{"compound": "HgGeO3", "space_group": "R32", "system": "external pressure of 3 GPa", "method": "DFT (LDA)", "V/N [Å3/atom]": 11.2}
{"compound": "Zn2SSe", "space_group": "P3m1", "system": "ε_[11-20] = +3%, uniaxial", "method": "DFT-PBEsol", "V/N [Å3/atom]": 21.0}
{"compound": "strontium aluminum niobate", "space_group": "P4/mmm", "method": "SevenNet-0 (machine-learned potential)", "V/N [Å3/atom]": 12.5}
{"compound": "tantalum niobium indium selenide (TaNbIn2Se4)", "space_group": "P-6m2", "system": "external pressure of 3 GPa", "method": "MACE-MPA-0 (machine-learned potential)", "V/N [Å3/atom]": 23.1}
{"compound": "Co-Ni-Cu-Al compound Co2Ni3CuAl6", "space_group": "Cm", "system": "ε_[001] = -4.5%, uniaxial", "method": "EAM (force field)", "V/N [Å3/atom]": 13.3}
{"compound": "TiSi2O6", "space_group": "C222", "system": "biaxial ε_∥ = -1%, (001) plane", "method": "DFT-PBE", "V/N [Å3/atom]": 15.9}
{"compound": "BaGa2H2", "space_group": "P-3m1", "method": "DFT-PBEsol", "V/N [Å3/atom]": 16.8, "observed": "volume = 17.40 Å³/atom (diffraction)"}
{"compound": "GaGe2SbTe5", "space_group": "P3m1", "system": "biaxial ε_∥ = -1.5%, (0001) plane", "method": "rVV10", "V/N [Å3/atom]": 29.6}
{"compound": "In", "space_group": "I-43d", "system": "-2% biaxial strain in the (001) plane", "method": "DFT (LDA)", "V/N [Å3/atom]": 24.8, "observed": "unstrained In (I4/mmm): volume = 26.14 Å³/atom (diffraction)"}
{"compound": "TiBiFe2O6", "space_group": "R3", "method": "MACE-MPA-0 (machine-learned potential)", "V/N [Å3/atom]": 12.2}
{"compound": "Pb2Ge2Se3Te3", "space_group": "Cm", "system": "biaxial ε_∥ = +3%, (001) plane", "method": "DFT (LDA)", "V/N [Å3/atom]": 26.5}
{"compound": "beta-molybdenum digermanide", "space_group": "I4/mmm", "system": "biaxial ε_∥ = +1%, (001) plane", "method": "PW91", "V/N [Å3/atom]": 15.8, "observed": "unstrained MoGe2 (Pnma): volume = 15.65 Å³/atom (diffraction)"}
{"compound": "lead iron niobium oxide (Pb2FeNbO6)", "space_group": "P4/mmm", "system": "biaxial ε_∥ = -1.2%, (001) plane", "method": "CHGNet 0.3.0 (machine-learned potential)", "remark": "not the ground state", "V/N [Å3/atom]": 13.1}
{"compound": "Nb-Rh-Co-Ag compound NbRhCoAg", "space_group": "Pmmm", "system": "biaxial ε_∥ = +3%, (001) plane", "method": "DFT-PBEsol", "V/N [Å3/atom]": 14.5}
{"compound": "indium gallium aluminum nitride (InGaAlN3)", "space_group": "P3m1", "method": "PBE+D3", "V/N [Å3/atom]": 12.6}
{"compound": "hafnium titanate", "space_group": "P2_1/m", "system": "biaxial ε_∥ = +2.4%, (010) plane", "method": "DFT-PBE", "V/N [Å3/atom]": 12.3}